{"compound": "Zr3TiN4", "space_group": "Pm-3m", "method": "r2SCAN meta-GGA", "ΔEf [eV per atom]": -1.9}
{"compound": "MoRu2Al", "space_group": "Fm-3m", "method": "DFT-LDA", "softest optical mode frequency at q = 0 (negative if unstable) [cm^-1]": 152.5}
{"compound": "In2ScN3", "space_group": "P-3m1", "method": "DFT (PBE)", "V/N [Å^3/atom]": 13}
{"compound": "wurtzite boron monophosphide", "method": "GW (G0W0 from PBE)", "calculated direct band gap [eV]": 3.597, "experiment": "BP (F-43m): smallest direct gap = 4.25 eV (film, photo- and electroreflectance)"}